Compound & Symmetry & Case & experiment & Method & Remark & Volume [Å^3/atom] \\
\hline
Sr2PI & No. 164 & - & - & PET-OMat-S (machine-learned potential) & - & 35.7 \\
HfS (hafnium monosulfide) & No. 194 & - & - & vdW-DF-cx & - & 16.7 \\
Ti2GaGe3 & No. 38 & +1.6% biaxial strain in the (001) plane & - & r2SCAN & - & 16.2 \\
Al4BAs3P2 & R3m & - & - & r2SCAN & - & 20.2 \\
Zr2TaRu6Al3 & Cmmm & - & - & HSE06 & - & 14.9 \\
In4NPAs2 & R3m & - & - & PBEsol & - & 24.1 \\
Na3Ba2CaP2As & No. 38 & - & - & PET-MAD-S 1.6 (machine-learned potential) & - & 27.0 \\
LaYGaAl & No. 38 & - & - & HSE06 & - & 27.1 \\
IrSbSe & No. 31 & - & - & BEEF-vdW & - & 21.7 \\
Sn (elemental tin) & No. 139 & - & Sn (I41/amd): volume 27.05 Å³/atom (diffraction) & r2SCAN & - & 37.5 \\
TiMo2Al9 & Fmmm & - & - & r2SCAN & - & 15.0 \\
AlRuAs & No. 129 & - & - & r2SCAN+SOC & - & 15.9 \\
InN (indium mononitride) & No. 216 & - & InN (P63mc): volume 15.39 Å³/atom (diffraction) & SCAN0 & - & 15.2 \\
YRhC2 & No. 38 & - & - & PET-MAD-S 1.6 (machine-learned potential) & - & 13.3 \\
Sn3Pb2Si3 & No. 156 & +1% biaxial strain in the (10-10) plane & - & PBEsol & doubtful: the k-mesh, or the interpolation on it, may be too coarse & 30.5 \\
LiYS2 & No. 141 & - & - & PBEsol & - & 19.8 \\
YZr2N3 & No. 139 & +1% biaxial strain in the (001) plane & - & HSE06 & - & 12.8 \\
K2SiH6 (potassium hexahydridosilicate) & No. 225 & - & - & HSE06 & - & 13.2 \\
Hf3Au2 & No. 139 & - & - & r2SCAN & - & 20.0 \\
V6CN2 & P-31m & - & - & MS-PBEl & - & 10.6 \\
Ag2Ga2Se3Te & C2 & - & - & PET-OMat-S (machine-learned potential) & - & 27.2 \\
K2GaBiO4 & No. 10 & - & - & r2SCAN & - & 14.8 \\
CdHg3Se2STe & Cm & - & - & PBEsol & - & 29.1 \\
YCu2As2 & No. 164 & - & - & r2SCAN & - & 18.6 \\
V2MoRu & Fm-3m & - & - & r2SCAN & - & 13.8 \\
RuPtZnAl & No. 216 & - & - & revTPSS & - & 13.4 \\
W2CrSe4Te2 & No. 156 & - & - & r2SCAN+rVV10 & not the ground state; doubtful & 22.4 \\
Ru7Co & No. 225 & - & - & PBEsol & - & 13.0 \\
MgIn2S4 (magnesium thioindate) & No. 82 & - & MgIn2S4 (Fd-3m): volume 21.80 Å³/atom (diffraction) & LDA & - & 23.9 \\
Sr2Au3Sn & R-3m & - & - & PBEsol & - & 23.4 \\
InB4P3As2 & No. 119 & - & - & r2SCAN & - & 15.6 \\
Mo2C & P-3m1 & - & - & r2SCAN & - & 12.5 \\